C22H25Br2NO2S2Si (P-1): calculated and measured properties

Volume: calculated: rVV10 10.74 Å³/atom; MACE-MPA-0+D3(BJ) (machine-learned potential) 11.85 Å³/atom | lab: 11.69 Å³/atom (293 K, diffraction)